Computed values

Cs1 Se3 Y1 Zn1 (Cmcm, No. 63)
functional: PBEsol
ΔEf: -1.43 eV/atom

Zn3In2S6 (P3m1)
functional: LAK
V/N: 22.4 Å³ per atom
measured: volume 22.29 Å³/atom (diffraction)

tetragonal barium molybdate
functional: RPBE
optical dielectric constant: 3.32

T′-neodymium cuprate (I4/mmm, No. 139)
functional: optB86b-vdW
remark: 4f moments left out
spin magnetic moment of Cu: 0.05 μB
measured: ordered moment 0.46 μB (for Cu, neutron scattering)

Ba1 O11 V6 (P6_3/mmc, No. 194)
functional: r2SCAN+D4
magnetic moment per atom: 0.56 μB/atom

O3-LiVO2
functional: r2SCAN+D3
ΔEf: -2.59 eV/atom

UN (Fm-3m)
functional: revTPSS
V/N: 14.1 Å³ per atom
measured: volume 14.62 Å³/atom (diffraction)

full-Heusler Ni2HfSn (Fm-3m, No. 225)
functional: HSE06, corrected for spin-orbit coupling
ΔEf: -0.56 eV/atom

B1 Fe1 O4 Pb1 (Pnma, No. 62)
functional: PBE+D3
remark: D3 may have made this false
second-order elastic constant C33: 137 GPa
second-order elastic constant C44: 63.5 GPa
second-order elastic constant C66: 30.9 GPa

Tl2Hg3S4 (C2/c)
functional: r2SCANh
theoretical band-gap energy: 2.48 eV
measured: optical gap 2.05 eV (at an unstated temperature)

tetragonal yttrium lithium fluoride
functional: r2SCAN0
remark: the highest polar mode's
long-wavelength transverse optical (TO) phonon frequency: 453 cm^-1

Mg3 N4 Si1 Sr1 (I4_1/a, No. 88)
functional: MS2
lattice parameter along the a axis: 11.503 Å
c lattice constant: 13.516 Å
measured: a = 11.495, c = 13.512 Å (293 K, diffraction)

perovskite praseodymium scandate
functional: r2SCANh
remark: 4f levels left out
theoretical band-gap energy: 5.83 eV
measured: band gap 4.74 eV

zinc-blende GaP (F-43m)
functional: HSE06
lattice parameter along the a axis: 5.464 Å
measured: a = 5.451 Å (cubic, 300 K)

Ge1 In2 Na2 Se6 (Cc, No. 9)
functional: HSE06+D3
theoretical band-gap energy: 2.34 eV
measured: band gap 2.47 eV (monoclinic)

Ga4 S7 Sn1 (Pc, No. 7)
functional: optB88-vdW
lattice parameter along the a axis: 7.333 Å
b: 6.417 Å
c lattice constant: 12.546 Å
lattice angle β: 106.67 degrees
measured: a = 7.269, b = 6.361, c = 12.408 Å (293 K, X-ray diffraction, on the paper's own axes)

rock-salt LaS (Fm-3m)
functional: optB86b-vdW
second-order elastic constant C33: 213 GPa
second-order elastic constant C44: 21.9 GPa
second-order elastic constant C66: 21.9 GPa

Ruddlesden-Popper strontium orthotitanate (I4/mmm, No. 139)
functional: vdW-DF3-opt2
theoretical minimum vertical gap between the valence and conduction bands: 2.15 eV

cubic perovskite barium zirconate
functional: PBE0
remark: without LO-TO splitting
highest optical phonon frequency at Γ: 498 cm^-1
measured: highest zone-centre phonon 520 cm⁻¹ (cubic perovskite, ceramic, IR spectroscopy)

cubic nickel(II) oxide
functional: optB88-vdW
second-order elastic constant C33: 357 GPa
second-order elastic constant C44: 61.1 GPa
second-order elastic constant C66: 61.1 GPa
measured: C44 109.5 GPa (single crystal, 300 K, smoothed values from one set of single-crystal measurements)

diiron phosphide (P-62m, No. 189)
functional: PBE0
V/N: 12.6 Å³ per atom
measured: volume 11.42 Å³/atom (85 K, diffraction)

monazite neodymium phosphate
functional: r2SCAN+D4
bulk modulus B: 130 GPa
measured: bulk modulus 127 GPa (polycrystal)

perovskite KCuF3 (I4/mcm)
functional: RPBE
spin magnetic moment of Cu: 0.61 μB
measured: ordered moment 0.49 μB (for Cu)

Sr3Ga3TaSi2O14 (P321)
functional: revPBE+D3
εs: 15.7
measured: static permittivity 11.8 (langasite type, single crystal, along a, 298 K)